Simulation summary

KNaBi2 in P4/mmm was studied in r²SCAN+rVV10, where its E_f equals -0.4 eV per atom.
AuThTe5 in Cmcm was studied in r²SCAN+rVV10, where its magnetic moment equals 0.0 Bohr magnetons per atom.
PaPS in P21/c was studied in r²SCAN+rVV10, where its E_f equals -1.4 eV per atom.
Within r²SCAN+rVV10, LiZr3SbTe3 in P21/m is found to have a magnetic moment of 0.0 Bohr magnetons per atom.
Sr3Ga2TiO8 in Pc was studied in DFT-r2SCAN, where its theoretical density equals 5.34 g/cm3, its energy relative to competing phases equals 27 meV/atom and its cohesive energy equals 5.63 eV per atom.
thallium bismuth sulfide in P6_3/mmc was studied in optB86b-vdW, where its volume per atom equals 27 A^3/atom. As measured, TlBiS2 (R-3m) has a volume of 26.59 Å³/atom (295 K, diffraction).
Cs2Zn10P3I13 in Cm was studied in r²SCAN+rVV10, where its magnetic moment equals 0.0 Bohr magnetons per atom.
Within DFT-r2SCAN, NbGaAl2 in I4/mmm is found to have a volume per atom of 16 A^3/atom.
TmAg2AsS4 in P1 was studied in r²SCAN+rVV10 (remark: 4f moments left out), where its magnetic moment equals 0.0 Bohr magnetons per atom.
Ba2PtH6 in Fm-3m was studied in DFT-r2SCAN, where its volume per atom equals 15 A^3/atom.
zinc-blende CdS in F-43m (start: r²SCAN) was studied in G0W0 from r²SCAN, where its lowest direct E_g^QP (G0W0 from r2SCAN) equals 2.37 eV and its r2SCAN-based G0W0 direct–fundamental gap difference equals 0.00 eV. Measurements on it find a band gap of 2.5 eV (β, zincblende).
Within DFT-PBEsol, KLi2Pd3 in P6/mmm is found to have an electrical resistivity of a square nanowire 8 nm wide at 300 K of 14.1 uOhm cm.
rubidium iodate in R3m was studied in DFT-r2SCAN, where its theoretical density equals 4.62 g/cm3 and its cohesive energy equals 3.11 eV per atom. Experiment gives it a density of 4.56 g/cm³.
Within r²SCAN+rVV10, La2Al2I in P6_3/mmc is found to have a charge-current spin polarization P_j (majority spin positive) of 0.0 %, an rms Fermi velocity of 5.14 10⁵ m/s, a minimum plasma frequency over all directions of 1.31 eV, a resistivity–mean free path product of 30.2 10⁻¹⁶ Ω m², a ρ × λ (best axis) of 21.8 10⁻¹⁶ Ω m² and a resistivity × electron MFP, worst axis of 136.9 10⁻¹⁶ Ω m².
Ti2Ta5In in P4/mmm was studied in DFT-PBEsol, where its theoretical density equals 13.07 g/cm3 and its DOS(E_F) equals 1.12 per eV per atom.
Within DFT-r2SCAN, sulfur diiodide in P4_2nm is found to have a maximum thickness-extensional electromechanical coupling coefficient k_t² of 31.2 % and an e_33,max of 1.70 C/m2.
Within r²SCAN+rVV10, Ca(SCN)2 in C2/m is found to have a total (electronic + ionic) dielectric constant of 11.
Cu7Al in Fm-3m was studied in DFT-r2SCAN, where its fraction of incident solar radiation absorbed by a flat surface equals 21 %, its −ε′/ε″ (800 nm) equals 4.02, its reflectance R at λ = 800 nm equals 91 %, its T_vis (daylight, 10 nm thick film) equals 41 % and its reflectance contrast between polarisations at 800 nm equals 0 points.
Within DFT-r2SCAN, PdAu in I4_1/amd is found to have a line resistivity at 8 nm linewidth and 300 K (square cross-section, r2SCAN) of 29.1 uOhm cm.
Within HSE06, of the electrons alone, at long wavelengths, NaScTi2O6 in R3 is found to have a refractive index anisotropy (Δn) of 0.131 and a refractive index of 2.149.
Within DFT-r2SCAN, KGaCl4 in Pnna is found to have a volume per atom of 29 A^3/atom. In experiments on KGaCl4 (P21/c), the volume is 29.23 Å³/atom (297 K, diffraction).
Within DFT-r2SCAN, Ba2ZnBr6 in R-3 is found to have a magnetic moment of 0.0 Bohr magnetons per atom.
Within r²SCAN+D4, Li3(OH)2I in Pmmn is found to have an electron density-of-states effective mass of 0.49 m0, a smallest splitting between the lowest and next conduction bands near the conduction band minimum of 1.00 eV, an electron effective mass in the lightest direction of 0.40 m0, an effective electron mass m_n* in the direction of largest mass of 0.56 m0, a CB to CB+1 separation ΔE at the CBM k-point of 1.14 eV and a hole density-of-states effective mass of 3.59 m0.
Within DFT-r2SCAN, Mg2InGa in P4/mmm is found to have a volume per atom of 21 A^3/atom.